Computed values

Eu2VO4 (I4/mmm, tetragonal)
functional: r2SCAN meta-GGA
enthalpy of formation: -3.12 eV per atom

aragonite CaCO3 (Pnma)
functional: r2SCAN meta-GGA
bulk modulus B: 77 GPa
experimental value: bulk modulus = 66.5 GPa (high-pressure X-ray diffraction)

BaSnP (P4/nmm, tetragonal)
functional: r2SCAN+rVV10
density ρ: 4.94 g/cm^3
E_compound − E_competing phases: 26 meV atom⁻¹
E_coh per atom: 3.96 eV per atom
DOS at the Fermi level: 0.34 per eV per atom

Bi2SeS2(0001) (R-3m, rhombohedral)
functional: r2SCAN+D4
E_vac − E_VBM: 6.44 eV

BaPd2As2(113) (P4/mmm, tetragonal)
functional: r2SCAN meta-GGA
work function Φ: 3.54 eV

MgCd24Be5Se30 (C2)
functional: HSEsol
volume: 25.5 A^3/atom

silver(I) selenide (Pnma, orthorhombic)
functional: r2SCAN meta-GGA
volume: 20.4 A^3/atom
experimental value: Ag2Se (P212121): volume = 19.80 Å³/atom (diffraction)

HgCd4Te5 (I-4, tetragonal)
functional: the study of doping limits (r2SCAN+rVV10, against HSE06's band edges)
lowest Fermi level attainable by p-type doping, referenced to the VBM: -0.24 eV
E_C − E_F at the n-type doping limit: -0.057 eV

In3AlAs4(102) (I-42m, tetragonal)
functional: r2SCAN meta-GGA
surface energy: 0.64 J/m2

La5RhSb2(011) (Pnma, orthorhombic)
functional: r2SCAN meta-GGA
remark: on (011), O next to La, H to La and Rh, at a higher saddle than the lowest, with the bond at 1.19 Å
transition-state (TS) energy for H2O splitting at the r2SCAN level: -0.772 eV

Zn16NbSi15O48 (P1, triclinic)
functional: r2SCAN meta-GGA
bulk modulus B: 78 GPa

Hf6FeAl2 (P-62m)
functional: r2SCAN meta-GGA
net spin moment: 0.00 μB per atom

bismuth orthoborate (P2_1/c, monoclinic)
functional: r2SCAN+rVV10
density ρ: 6.91 g/cm^3
E_compound − E_competing phases: 11 meV atom⁻¹
E_coh per atom: 5.47 eV per atom

Zr2CoNi (Amm2, orthorhombic)
functional: r2SCAN meta-GGA
volume: 16.4 A^3/atom

LiSc2Rh3 (P-3m1, trigonal)
functional: r2SCAN, for its lowest face
surface energy γ: 1.71 J/m2
electron work function: 3.94 eV

MgTa2N4 (Cmcm, orthorhombic), interstitial Be atom
functional: a hydrogen-like model (on r2SCAN's band mass)
remark: a hydrogen-like estimate
donor level below the CBM: 0.00 eV
ionisation energy of the defect's deepest level with respect to the closer band edge: 0.00 eV

Sc3InO6 (R-3)
functional: HSE06 hybrid DFT
computed band-gap energy: 5.67 eV

Cd15Be8PdO24 (P1), (11-1) surface
functional: r2SCAN meta-GGA
surface energy: 0.95 J/m2

RhNb31N32 (Pm-3m), (100) surface
functional: r2SCAN meta-GGA
surface energy: 1.01 J/m2

SrLaNiRuO6 (Pc), (010) surface
functional: r2SCAN meta-GGA
E_vac − E_VBM: 5.19 eV

Eu2CdZn (P4/mmm, tetragonal)
functional: r2SCAN+rVV10
net spin moment: 0.00 μB per atom

Bi3Sb (R3m, rhombohedral)
functional: HSE06 with spin-orbit coupling
decrease in the HSE06 bandgap on including SOC: 0.00 eV

MnNb2Te6 (C2/m)
functional: r2SCAN+rVV10
enthalpy of formation: -0.48 eV per atom

ZnBe2S3 (Cc, monoclinic)
functional: r2SCAN+rVV10
bulk modulus B: 93 GPa